Computed values

formula & symmetry & system & measured & theory & remark & result \\
\hline
Co4HfGa3 & Im-3m & - & - & HSE06 & - & N(E) within ~0.4 eV of E_F 0.370 states/eV per atom; spin polarization around the Fermi energy -26.04 %; maximum atom-resolved spin moment 1.508 Bohr magnetons \\
AgAlS₂ & R-3m, rhombohedral & +2% (0001) biaxial strain & - & PBEsol on HSE06 bands with spin–orbit coupling & - & one-third of the trace of the electron mobility tensor at 300 K 234.2 cm2/V·s; electron mobility μ_n (avg. in strained plane, T = 300 K) 231.6 cm2/V·s; mobility of electrons along the normal to the strained plane at T = 300 K 239.6 cm2/V·s; direction-averaged hole drift mobility at 300 K 37.46 cm2/V·s; hole mobility at 300 K averaged over directions in the strained plane 42.34 cm2/V·s; μ_p normal to the strained plane at 300 K 27.71 cm2/V·s \\
W₂TaAl & P4₂/mmc, tetragonal & - & - & HISS & doubtful & N(E) within ~0.2 eV of E_F 0.252 states/eV per atom \\
K4GaI5 & I4 & - & - & r²SCAN & without LO-TO splitting & highest Γ-point phonon frequency 116 cm-1 \\
CsSrP & P4/nmm & - & - & SCAN+rVV10 & - & cell volume per atom 38 Å^3/atom \\
BSiSbN₄ & R3, rhombohedral & - & - & HSE06 & - & cell volume per atom 14 Å^3/atom \\
BeZn₃S₄ & P-43m, cubic & - & - & PET-OMat-S+D3(BJ) (machine-learned potential) & - & cell volume per atom 18 Å^3/atom \\
Li2N3Br & P4/mbm & - & - & PET-OMat-S (machine-learned potential) & - & lowest zone-centre optic mode frequency (negative when imaginary) -134.8 cm-1 \\
RhCu & P4/nmm, tetragonal & - & - & r²SCAN & - & elastic Debye temperature θ_D 405.5 K \\
Ca4Se2BrCl3 & Cm & - & - & GGA-PBEsol & - & lowest zone-centre optic mode frequency (negative when imaginary) 70.20 cm-1; one-third of the trace of the high-frequency dielectric tensor 3.689; n_∞ (orientational average) 1.921 \\
YPd2Sn & Fm-3m & at 2.5 GPa & - & GGA-PBEsol & - & N(E) within ~0.2 eV of E_F 0.510 states/eV per atom; mean carrier speed at the Fermi energy 5.091 10⁵ m/s; direction-averaged Drude plasma frequency 4.383 eV; mean ρ_0 × λ over crystal directions 14.38 10⁻¹⁶ Ω m² \\
GaAl₂N₃ & Imm2, orthorhombic & under an applied pressure of 6 GPa & GaAl2N3 (alloy, P63mc): band gap 4.87 eV (film, optical transmittance and reflectance) & revM06 & - & calculated smallest valence-to-conduction band gap at the same k-point 6.470 eV \\
Zr₂TiZn & P4₂/mmc, tetragonal & - & - & MS-B86bl & - & N(E) within ~0.2 eV of E_F 0.988 states/eV per atom \\
IrAgCu2 & P4/mmm & - & - & HSE06 & - & calculated electronic band gap 0.0 eV \\
Li2TlAlSe2S2 & C2 & - & - & LDA & - & calculated smallest valence-to-conduction band gap at the same k-point 1.077 eV \\
Sn₂Cd₂SSe₃ & R3m, rhombohedral & - & - & AM05 & doubtful: it includes the strain energy of another functional's geometry & enthalpy of formation -0.5 eV/atom \\